First-principles data

Formula & Space group & experiment & Theory & V/N [Å³ per atom] \\
\hline
LaRhC2 & Amm2 & - & r²SCAN & 15.1 \\
hexagonal Zr₆PtSb₂ & P6̄2m & - & r²SCAN & 22.0 \\
half-Heusler ZrPtSn & - & - & r²SCAN & 21.6 \\
hexagonal Na3Sb & P63/mmc & volume = 29.48 Å³/atom (diffraction) & r²SCAN & 29.1 \\
monoclinic Rb₂Hg₂PdCl₈ & C2/m & volume = 27.85 Å³/atom (diffraction) & r2SCAN+rVV10 & 26.9 \\
cubic NaCaBO₃ & P2₁3 & - & r²SCAN & 14.4 \\
trigonal Na₂ZrBr₆ & P3̄1m & - & rev-vdW-DF2 & 29.9 \\
chalcopyrite CuBS₂ & - & - & r²SCAN & 14.1 \\
orthorhombic Li₂TcN₃ & Cmc2₁ & - & r²SCAN & 12.1 \\
tetragonal LiRhH & P4/mmm & - & vdW-DF-cx & 9.7 \\
orthorhombic In₃AsSe₃ & Pmm2 & - & r²SCAN & 30.1 \\
monoclinic Zn₂Pt₃O₈ & C2/m & - & r²SCAN & 11.6 \\
monoclinic BiHg₄Se₂Cl₅ & P2₁/c & - & r2SCAN+rVV10 & 28.8 \\
trigonal Y₂PdTe₂ & P3̄m1 & - & r2SCAN+rVV10 & 31.9 \\
tetragonal CaMgSn₂P₄ & I4̄ & - & r²SCAN & 26.9 \\
tetragonal CuBeSi & P4/nmm & - & r²SCAN & 11.6 \\